Task: estimate the DFT (PBE) result for Sn substituting for Mg (site 2 of 2) in Mg2GeSiO6 (R3) (1 in 8).
Answer: computed largest spacing between adjacent energy levels near the Fermi level 2.590 eV and computed HOMO-LUMO energy gap ΔE_HL 2.043 eV

Q: What does PBE0@PBE give for a neutral O vacancy (site 3 of 3) in GeSi2O6 (C2) (36-atom cell)?
A: The computed largest spacing between adjacent energy levels near the Fermi level is 7.102 eV and the computed HOMO-LUMO energy gap ΔE_HL is 7.102 eV.

Task: estimate the PBE+U result for tetragonal PTO (P4mm).
Answer: computed largest spacing between adjacent energy levels near the Fermi level 2.073 eV and computed HOMO-LUMO energy gap ΔE_HL 2.073 eV

Q: What does DFT (PBE) give for ordered W0.5Mo0.5S1.75Se0.25 (Cm)?
A: The computed largest spacing between adjacent energy levels near the Fermi level is 0.814 eV and the computed HOMO-LUMO energy gap ΔE_HL is 0.814 eV.

Task: estimate the DFT (r2SCAN) result for a neutral native Ga interstitial (Ga_i) in ordered In0.5Ga0.5AlSe3 (P1) (periodic cell with 30 atoms).
Answer: computed largest spacing between adjacent energy levels near the Fermi level 0.700 eV and computed HOMO-LUMO energy gap ΔE_HL 0.000 eV

Q: What does rev-vdW-DF2 give for ordered Cd0.2Zn0.8Se (R3m)?
A: The computed largest spacing between adjacent energy levels near the Fermi level is 0.585 eV and the computed HOMO-LUMO energy gap ΔE_HL is 0.585 eV.
Measurements on Cd0.2Zn0.8Se (alloy, zincblende, F-43m) find a band gap of 2.37 eV (film, 300 K, spectroscopic ellipsometry).

Task: estimate the DFT (PBE) result for a neutral In-on-Ga antisite (site 1 of 2) in InGaAlN3 (Cm) (36-atom cell).
Answer: computed largest spacing between adjacent energy levels near the Fermi level 1.181 eV and computed HOMO-LUMO energy gap ΔE_HL 1.181 eV

Task: estimate the rSCAN result for Ta2O5 (tantala) (Cmmm).
Answer: computed largest spacing between adjacent energy levels near the Fermi level 2.597 eV and computed HOMO-LUMO energy gap ΔE_HL 2.597 eV
As measured, Ta2O5 (phase not stated) has a band gap of 4.0 eV (approximate).